{"formula": "C10H6Br2Cl2CuF2N2", "sg": "P21/c, monoclinic", "xc": "r²SCAN+rVV10", "average volume per atom [Å³/atom]": 13}
{"formula": "Cs4CdP2", "sg": "R-3m, rhombohedral", "xc": "r²SCAN+rVV10", "average volume per atom [Å³/atom]": 44}
{"formula": "AgGa3Al12", "sg": "P4/mmm, tetragonal", "xc": "r²SCAN", "average volume per atom [Å³/atom]": 17}
{"formula": "Sc2Zr4Ga3C3", "sg": "C2/c, monoclinic", "xc": "r²SCAN", "average volume per atom [Å³/atom]": 17}
{"formula": "Pb2IBrF2", "sg": "P4mm", "xc": "r²SCAN+rVV10", "average volume per atom [Å³/atom]": 24}
{"formula": "Pb2CuPuS5", "sg": "Cmc21, orthorhombic", "xc": "r²SCAN", "average volume per atom [Å³/atom]": 24}
{"formula": "Ca2Au3Ga4Sb", "sg": "P-4m2, tetragonal", "xc": "r²SCAN", "average volume per atom [Å³/atom]": 21}
{"formula": "Tl2CrPaS4", "sg": "P2/m, monoclinic", "xc": "r²SCAN", "average volume per atom [Å³/atom]": 24}
{"formula": "KBa2LaF8", "sg": "I-4m2, tetragonal", "xc": "r²SCAN", "average volume per atom [Å³/atom]": 18}
{"formula": "ThGeI6", "sg": "P-31m", "xc": "r²SCAN+rVV10", "average volume per atom [Å³/atom]": 43}
{"formula": "PbMg2Cl6", "sg": "P-31m, trigonal", "xc": "r²SCAN+rVV10", "average volume per atom [Å³/atom]": 25}
{"formula": "MnPd2As", "sg": "Fm-3m, cubic", "xc": "r²SCAN", "average volume per atom [Å³/atom]": 15}
{"formula": "CsBiSiO4", "sg": "P21/m, monoclinic", "xc": "r²SCAN", "average volume per atom [Å³/atom]": 19}
{"formula": "Li2PuPd2P2", "sg": "R-3m, rhombohedral", "xc": "r²SCAN", "average volume per atom [Å³/atom]": 16}
{"formula": "Sr2CaMoO6", "sg": "C2/m, monoclinic", "xc": "r²SCAN", "average volume per atom [Å³/atom]": 14, "measured": "Sr2CaMoO6 (P21/c): volume = 13.79 Å³/atom (diffraction)"}
{"formula": "TlMn3(CO3)4", "sg": "R32, rhombohedral", "xc": "r²SCAN+U", "average volume per atom [Å³/atom]": 11}